DFT results

La2ReO5 (space group I4/m) / r2SCAN shifted to the HSE06 gap / ordinary index no at 589 nm (E ⊥ c): 2.36 / c-axis refractive index at 589 nm: 2.55
Tc2Ac3O10 (space group C2/m) / r2SCAN shifted to the HSE06 gap / refractive index at 589 nm in a direction 23° from the a axis: 2.42 / refractive index n for 589 nm light polarised at 50° to the c axis: 2.66 / n (λ = 589 nm, E at 21° to b): 2.70
Au4CdK2S4 (space group Ibam) / r2SCAN shifted to the HSE06 gap / refractive index for 589 nm light polarised parallel to the a-axis: 2.59 / b-axis refractive index at 589 nm: 2.52 / c-axis refractive index at 589 nm: 2.47
CuY2KS4 (space group Cmcm) / r2SCAN shifted to the HSE06 gap / refractive index for 589 nm light polarised parallel to the a-axis: 2.50 / b-axis refractive index at 589 nm: 2.42 / c-axis refractive index at 589 nm: 2.58
LiCuMnCl6 (space group P42nm) / r2SCAN+U shifted to the HSE06 gap / ordinary index no at 589 nm (E ⊥ c): 2.60 / c-axis refractive index at 589 nm: 3.07
C9H8N2O6 (space group P-1) / r2SCAN+rVV10 shifted to the HSE06 gap / refractive index n for 589 nm light polarised at 56° to the c axis: 1.57 / n (λ = 589 nm, E at 26° to b): 1.94 / refractive index n for 589 nm light polarised at 36° to the c axis: 2.10
OsAg3Br2F6 (space group C2/m) / r2SCAN shifted to the HSE06 gap / refractive index n for 589 nm light polarised at 6° to the c axis: 2.05 / b-axis refractive index at 589 nm: 2.28 / refractive index at 589 nm nearly normal to the bc plane: 2.53
C16H14N2O (space group P2_1/m) / r2SCAN+rVV10 shifted to the HSE06 gap / b-axis refractive index at 589 nm: 1.70 / refractive index at 589 nm nearly normal to the bc plane: 1.98 / refractive index n for 589 nm light polarised at 10° to the c axis: 2.01
C18H14BrN3O2S (space group P-1) / r2SCAN+rVV10 shifted to the HSE06 gap / n (λ = 589 nm, E at 49° to b): 1.53 / refractive index at 589 nm in a direction 42° from the a axis: 2.00 / refractive index n for 589 nm light polarised at 20° to the c axis: 2.42
NiAsO4 (space group I4_1md) / r2SCAN+U shifted to the HSE06 gap / ordinary index no at 589 nm (E ⊥ c): 4.09 / c-axis refractive index at 589 nm: 4.25
Tc3Ba4O10 (space group I4/mmm) / r2SCAN shifted to the HSE06 gap / ordinary index no at 589 nm (E ⊥ c): 2.65 / c-axis refractive index at 589 nm: 2.56
Ta2Zn2O7 (space group C2/m) / r2SCAN shifted to the HSE06 gap / refractive index at 589 nm in a direction 6° from the a axis: 1.92 / n (λ = 589 nm, E nearly ⊥ ab): 1.95 / b-axis refractive index at 589 nm: 2.01
Re3HS4 (space group C2/m) / r2SCAN shifted to the HSE06 gap / b-axis refractive index at 589 nm: 3.20 / refractive index at 589 nm in a direction 6° from the a axis: 3.30 / n (λ = 589 nm, E nearly ⊥ ab): 3.59
BaCs3Ge2Br9 (space group P-3m1) / r2SCAN+rVV10 shifted to the HSE06 gap / ordinary index no at 589 nm (E ⊥ c): 2.18 / c-axis refractive index at 589 nm: 2.16
POCl2F (space group P2_1/c) / r2SCAN+rVV10 shifted to the HSE06 gap / refractive index at 589 nm in a direction 42° from the a axis: 1.61 / b-axis refractive index at 589 nm: 1.62 / refractive index n for 589 nm light polarised at 17° to the c axis: 1.64
RhCdSr3O6 (space group R-3c) / r2SCAN shifted to the HSE06 gap / ordinary index no at 589 nm (E ⊥ c): 1.11 / c-axis refractive index at 589 nm: 0.50
Be2YCsBr8 (space group R-3) / r2SCAN+rVV10 shifted to the HSE06 gap / ordinary index no at 589 nm (E ⊥ c): 1.88 / c-axis refractive index at 589 nm: 1.89
Sr2FeSbO6 (space group P21/c) / r2SCAN+U shifted to the HSE06 gap / refractive index n for 589 nm light polarised at 29° to the c axis: 2.07 / n (λ = 589 nm, E at 33° to b): 2.08 / refractive index at 589 nm in a direction 29° from the a axis: 2.09
CaAl2SiO6 (space group C2/c) / r2SCAN shifted to the HSE06 gap / b-axis refractive index at 589 nm: 1.57 / refractive index at 589 nm in a direction 15° from the a axis: 1.57 / refractive index n for 589 nm light polarised at 16° to the c axis: 1.60; vs expt.: refractive index 1.71 (clinopyroxene, at 589 nm, least principal value)
Cu3KCs2P2 (space group R-3m) / r2SCAN+rVV10 shifted to the HSE06 gap / ordinary index no at 589 nm (E ⊥ c): 3.10 / c-axis refractive index at 589 nm: 2.74
Mg14CoFeO16 (space group P4/mmm) / r2SCAN+U shifted to the HSE06 gap / ordinary index no at 589 nm (E ⊥ c): 1.76 / c-axis refractive index at 589 nm: 1.78
RuTlNaF6 (space group P312) / r2SCAN shifted to the HSE06 gap / ordinary index no at 589 nm (E ⊥ c): 1.64 / c-axis refractive index at 589 nm: 1.66
C4H5BK2O7 (space group P2_12_12_1) / r2SCAN+rVV10 shifted to the HSE06 gap / refractive index for 589 nm light polarised parallel to the a-axis: 1.55 / b-axis refractive index at 589 nm: 1.70 / c-axis refractive index at 589 nm: 1.57
PaScSr2O6 (space group P2_1/c) / r2SCAN shifted to the HSE06 gap / refractive index n for 589 nm light polarised at 21° to the c axis: 1.95 / b-axis refractive index at 589 nm: 1.96 / refractive index at 589 nm in a direction 14° from the a axis: 1.97
BaCs2I2Cl2 (space group I4/mmm) / r2SCAN+rVV10 shifted to the HSE06 gap / ordinary index no at 589 nm (E ⊥ c): 1.71 / c-axis refractive index at 589 nm: 1.76
C20H23N3O7 (space group P1) / r2SCAN+rVV10 shifted to the HSE06 gap / refractive index at 589 nm in a direction 11° from the a axis: 1.62 / refractive index n for 589 nm light polarised at 15° to the c axis: 1.88 / n (λ = 589 nm, E at 25° to b): 1.93
Co2AgF12 (space group P-1) / r2SCAN+U+rVV10 shifted to the HSE06 gap / refractive index at 589 nm nearly normal to the bc plane: 4.27 / n (λ = 589 nm, E at 26° to b): 2.72 / refractive index n for 589 nm light polarised at 12° to the c axis: 3.03
In3KS5 (space group C2/m) / r2SCAN shifted to the HSE06 gap / refractive index at 589 nm in a direction 46° from the a axis: 2.58 / b-axis refractive index at 589 nm: 2.62 / refractive index n for 589 nm light polarised at 13° to the c axis: 2.64
chalcopyrite ZnGeAs2 (space group I-42d) / r2SCAN shifted to the HSE06 gap / ordinary index no at 589 nm (E ⊥ c): 4.37 / c-axis refractive index at 589 nm: 4.56; vs expt.: refractive index 3.5604 (at 11500 nm, in the basal plane, 300 K), refractive index 3.5871 (at 11500 nm, along c, 300 K)
orthorhombic langbeinite-type thallium cadmium sulfate / r2SCAN shifted to the HSE06 gap / refractive index for 589 nm light polarised parallel to the a-axis: 1.79 / b-axis refractive index at 589 nm: 1.78 / c-axis refractive index at 589 nm: 1.78; vs expt.: Tl2Cd2(SO4)3 (langbeinite): refractive index 1.73 (single crystal, at 589 nm); Tl2Cd2(SO4)3 (P213): refractive index 1.73 (powder, at 589 nm, grain immersion)
ZnPt(NH3)4(C2O4)2·4H2O (space group Immm) / r2SCAN shifted to the HSE06 gap + spin-orbit coupling / refractive index for 589 nm light polarised parallel to the a-axis: 1.53 / b-axis refractive index at 589 nm: 1.58 / c-axis refractive index at 589 nm: 1.70
PdTeO4 (space group Pbcn) / r2SCAN shifted to the HSE06 gap / refractive index for 589 nm light polarised parallel to the a-axis: 2.96 / b-axis refractive index at 589 nm: 2.26 / c-axis refractive index at 589 nm: 2.37